compound  space group  case  experimental value  method  remark  result
orthorhombic B3NP2  #44  uniaxial strain ∥ [001]: +2.4%  -  PBEsol  without LO-TO splitting  top zone-centre optical mode 955 cm⁻¹
tetragonal Be2Mg2STe3  #115  -  -  r2SCAN  -  volume per atom 25.3 A^3/atom
fluorite-type LaH2  -  +3% (110) biaxial strain  -  LDA  -  density of states within about 0.2 eV of the Fermi energy 0.329 states/eV per atom; average band velocity magnitude at E_F 4.943 10⁵ m/s; strain energy 9.977 meV atom⁻¹; average of the two in-plane principal stresses (tension taken as positive) 3.876 GPa
MgScNiCu  F-43m  -  -  MACE-MPA-0 (machine-learned potential)  without LO-TO splitting  top zone-centre optical mode 249 cm⁻¹
tetragonal ordered Mg0.5Zn0.5O  #123  under 5 GPa pressure  -  PET-OMat-S (machine-learned potential)  -  directionally averaged lattice thermal conductivity κ_L at 300 K 16.56 W/mK; lattice thermal conductivity perpendicular to the c axis at 300 K 17.41 W/mK; κ_ph ∥ c at 300 K 14.86 W/mK; directionally averaged lattice thermal conductivity at 300 K without isotope scattering 17.04 W/mK
triclinic KSO4  #2  -  formation enthalpy -1916.1 kJ/mol for K2S2O8 (298 K)  rSCAN  doubtful: it includes the strain energy of another functional's geometry  formation energy per atom -1.57 eV atom⁻¹
monoclinic Rb2TiF4Cl2  #12  -  -  LDA  -  volume per atom 19.0 A^3/atom
tetragonal Na2LiInI4  #139  -  -  r2SCAN  -  lowest zone-center optical phonon frequency (negative if imaginary) -105.3 cm⁻¹
monoclinic TaNb3As2P2  #8  -3.6% (001) biaxial strain  -  N12  -  volume per atom 15.3 A^3/atom
orthorhombic ZrInSn  #63  -  -  r2SCAN  without LO-TO splitting  top zone-centre optical mode 210 cm⁻¹
tetragonal Ca2Ag  #140  -  -  HSE06  without LO-TO splitting  top zone-centre optical mode 172 cm⁻¹
cubic VCu  #221  with the lattice vectors of VRu  -  HSE06  -  theoretical band gap 0.00 eV
V2CrS6  P-31m  -  -  MS1  -  magnetic moment per atom 0.45 Bohr magnetons per atom
monoclinic Mg2Cd2STe3  #8  -  -  HSEsol  -  conduction-band effective mass 0.17 m₀
orthorhombic Cu2SiO3  #36  -  -  CAM-B3LYP  -  theoretical smallest valence-to-conduction band gap at the same k-point 6.057 eV
RuSn  P63/mmc  -  -  optB88-vdW  -  density of states within about 0.2 eV of the Fermi energy 0.804 states/eV per atom; average band velocity magnitude at E_F 4.685 10⁵ m/s
tetragonal CuAlBr4  #82  -  -  LDA+U  doubtful  directionally averaged hole effective mass (harmonic mean) 1.107 m₀
ZrTi3  Cmcm  -  -  r2SCAN+SOC  -  formation energy per atom 0.05 eV atom⁻¹
monoclinic K2SnMg2Te4  #12  -  -  HSE06  -  lowest zone-center optical phonon frequency (negative if imaginary) 19.97 cm⁻¹
Mg4PdAl  I422  -  -  r2SCAN  -  density of states within about 0.2 eV of the Fermi energy 0.301 states/eV per atom
monoclinic K2ThPbSeS3  #6  -  -  r2SCAN  -  unit-cell parameter a 7.458 Å; lattice parameter b 4.296 Å; cell parameter along the c axis 7.764 Å; theoretical density 4.873 g/cm^3; average distance from each atom to its closest neighbor 2.937 Å; lattice parameter β (conventional cell) 108.4 degrees
cubic Pd3In  #221  uniaxial strain ∥ [110]: +1.6%, transverse dimensions constant  -  SevenNet-0 (machine-learned potential)  -  strain energy 2.427 meV atom⁻¹; stress along the uniaxial loading direction (positive for tension) 2.857 GPa
hexagonal Mo2BGa  #194  -  -  PBEsol  -  volume per atom 13.3 A^3/atom
tetragonal RhPtAl2  #123  -  -  MACE-MPA-0 (machine-learned potential)  -  volume per atom 14.1 A^3/atom
orthorhombic CaHf2Ir2  #69  -  -  PBEsol  -  density of states within about 0.4 eV of the Fermi energy 0.601 states/eV per atom
monoclinic In2S3  #12  -  In2S3 (β, I41/amd): static permittivity 13.5 (300 K, n-type)  r2SCAN  -  low-frequency dielectric constant 25.9
tetragonal CaNiCN  #129  -  -  PBEsol  -  density of states within about 0.2 eV of the Fermi energy 0.327 states/eV per atom; G_VRH 82.27 GPa; isotropic Young's modulus in the Voigt–Reuss–Hill (VRH) scheme 210.4 GPa; second-order elastic constant C11 237.3 GPa; second-order elastic constant C12 156.2 GPa; second-order elastic constant C13 78.42 GPa
Al2Si2TeS  P2/m  -  -  rVV10  -  conduction-band effective mass 0.35 m₀
Sr4Sb2O  I4mm  +1% uniaxial strain along [001]  -  HSE06  -  theoretical band gap 1.55 eV
tetragonal WPt2In  #123  -  -  PBEsol  -  density of states within about 0.2 eV of the Fermi energy 0.621 states/eV per atom; G_VRH 49.63 GPa; isotropic Young's modulus in the Voigt–Reuss–Hill (VRH) scheme 137.9 GPa; second-order elastic constant C11 298.0 GPa; second-order elastic constant C12 154.1 GPa; second-order elastic constant C13 169.7 GPa
tetragonal SrAuBi  #109  -  SrAuBi (P63/mmc): volume 28.80 Å³/atom (diffraction)  PET-OMat-S (machine-learned potential)  -  volume per atom 31.8 A^3/atom
monoclinic Au2CdGeS3Se  #8  -  -  HSE06  without LO-TO splitting  top zone-centre optical mode 392 cm⁻¹